Crystal & Symmetry & System & Method & Result & experimental value \\
\hline
NbC & P6$_{3}$/mmc & - & RPBE & mean atomic volume 13.4 A^3/atom & NbC (Fm-3m): volume 11.16 Å³/atom (diffraction) \\
ordered CsBr$_{0.5}$Cl$_{0.5}$ (11$\bar{2}$0) & R$\bar{3}$m & film thickness 10.0 Å & DFT (PBE) & electron affinity (EA) 1.33 eV & - \\
Mg$_{2}$TiSnO$_{6}$ & R3 & - & DFT (PBEsol) & conduction-band effective mass 0.79 mₑ & - \\
Hg$_{3}$Zn$_{3}$TeS$_{2}$Se$_{3}$ & P31m & - & PET-OMAD-S+D3(BJ) (machine-learned potential) & G$_{H}$ 19.05 GPa; polycrystalline Young's modulus (Hill) 51.74 GPa; maximum phonon frequency at Γ (simulation cell) 312.5 cm⁻¹; enthalpy of mixing ΔH$_{mix}$ from the P3m1 end members HgZnSSe and HgZnTeSe -2.510 meV/atom; Poisson's ratio from the Hill-averaged bulk and shear moduli 0.358; polycrystalline longitudinal elastic wave velocity v$_{l}$ 3.514 km/s & - \\